compound; symmetry; system; theory; remark; result; experimental value
KNCO; R3m; -; hybrid DFT (HSE06); -; calculated band-gap energy 5.8 eV; -
NaBa3RuO6; R-3c; Cs substituting for Ba, 1 in 12; r²SCAN+rVV10; not the ground state; substitutional energy 4.2 eV; -
Sc3Rh2In3(10-10) surface; P-62m; film thickness 19.2 Å; DFT-PBEsol; -; work function 3.5 eV; -
MgTiPdIn; P4mm; Co substitutional on Pd, 12.5% Co doping; DFT (r2SCAN); -; "lattice constant a 3.093 Å; c-axis length 7.540 Å; average bond length at the dopant site (12 nearest neighbors) 2.832 Å; atomic volume change ΔΩ/Ω0 -0.591 %"; -
In2HfCl2Br4(001) surface; C2/m; film thickness 11.9 Å; hybrid DFT (HSE06); -; "average nearest-neighbor distance 2.706 Å; vertical distance between the film's topmost and bottommost nuclei 9.966 Å; shortest interatomic distance 2.389 Å"; -
Al2Ge2O7(010) surface; P21/c; film thickness 4.8 Å; hybrid DFT (HSE06); -; E_vac − E_VBM 8.8 eV; -
MoMnGaC; P63mc; N substitutional on C, substituted fraction x = 1/8; HISS; -; "net μ_spin per cell 24.44 μ_B; largest atomic spin magnetic moment 3.740 μ_B"; -
Ta2MoVS8; Pmm2; -; BEEF-vdW; -; "density of states N(E) averaged over approximately EF ± 0.4 eV 0.421 states/eV per atom; spin polarization near the Fermi level -12.82 %; largest atomic spin magnetic moment 1.162 μ_B"; -
UO3; P212121; -; N12; -; calculated smallest direct gap 2.052 eV; UO3 (P21): band gap = 2.17 eV (experimental value quoted from Idriss)
Bi2SbTe4; Imma; -; MACE-MPA-0 (machine-learned potential); -; bulk modulus B0 32 GPa; -
WZnAl2; I-4m2; Mo substitutional on W, substituted fraction x = 1/9; vdW-DF3-opt1; -; substitutional energy -0.7 eV; -
zircon-type ScVO4; -; Au substitutional on Sc, substituted fraction x = 1/6; GW (G0W0 from r²SCAN); -; "calculated largest Eg near the Fermi energy 2.697 eV; calculated HOMO-LUMO gap 2.697 eV"; undoped ScVO4 (I41/amd): optical gap = 3.49 eV (77 K, lowest band of the luminescence excitation spectrum)
scheelite-type CaMoO4; -; W substitutional on Mo, substituted fraction x = 1/8; r²SCAN+D3(BJ)-ATM; -; "calculated largest Eg near the Fermi energy 3.830 eV; calculated HOMO-LUMO gap 3.830 eV"; undoped CaMoO4 (tetragonal scheelite, I41/a): band gap = 3.79 eV (powder, UV-vis diffuse reflectance)
Ni3AsS; Pmc21; -; DFT-PBEsol; -; Debye temperature derived from elastic moduli 261.2 K; -
Pt3Zn2(110) surface; P4/mmm; film thickness 7.9 Å; DFT-PBEsol; -; density of states N(E) averaged over approximately EF ± 0.2 eV 0.587 states/eV per atom; -
BaCu2P4; Fddd; -; hybrid DFT (HSE06); -; density of states N(E) averaged over approximately EF ± 0.4 eV 0.069 states/eV per atom; -